Computed values

Ti$_{5}$Zr$_{4}$N$_{10}$ (C2/m), spin-unpolarized by r²SCAN → formation energy per atom -1.85 eV atom⁻¹
IrSr$_{3}$O$_{6}$ (P2$_{1}$/c) by r²SCAN+rVV10 → volume 14.5 A^3/atom
CuTi4Te8 (P3m1) by r²SCAN (remark: the magnetic order is undecided) → maximum atomic magnetic moment μ$_{max}$ 0.31 Bohr magnetons, magnetic polarization J 0.00 T, magnitude of the spin polarisation of the Fermi-level density of states 0.00 %, FM stabilisation energy against the most favourable competing order -1 meV per magnetic atom
MoV$_{2}$TiO$_{10}$ (P4) by r²SCAN+U → crystal density 3.76 g/cm^3, signed distance to the hull of all other phases (positive above) 42 meV per atom
VZr$_{2}$YO$_{8}$ (P2/c) by r²SCAN → net magnetization 0.00 μB per atom
MnLi$_{3}$K$_{2}$O$_{4}$ (I4$_{1}$/acd) by r²SCAN+U → maximum atomic magnetic moment μ$_{max}$ 3.13 Bohr magnetons, magnetic polarization J 0.00 T, FM stabilisation energy against the most favourable competing order -6 meV per magnetic atom
hafnium disulfide (HfS$_{2}$) (P$\bar{3}$m1) by r²SCAN → net magnetization 0.00 μB per atom
BiAg$_{2}$O$_{4}$ (P2/m) by r²SCAN → crystal density 6.97 g/cm^3, signed distance to the hull of all other phases (positive above) 85 meV per atom, cohesive energy 3.24 eV atom⁻¹, electronic density of states at the Fermi level N(E$_{F}$) 0.09 per eV per atom
titanium monoboride (TiB) (Cmcm) by r²SCAN → volume 10.6 A^3/atom [experimental value: TiB (Pnma): volume = 10.67 Å³/atom (diffraction)]
PdNi$_{5}$Ta$_{2}$ (P4/mmm) by r²SCAN → bulk modulus K 239 GPa
(100) Au$_{2}$Pt$_{3}$Ru$_{2}$ surface (Pnma) by r²SCAN → fluorine adsorption energy calculated with the r²SCAN functional 1.32 eV
ZrUY$_{2}$N$_{5}$H (P1) by r²SCAN → G 68 GPa, modulus of elasticity 174 GPa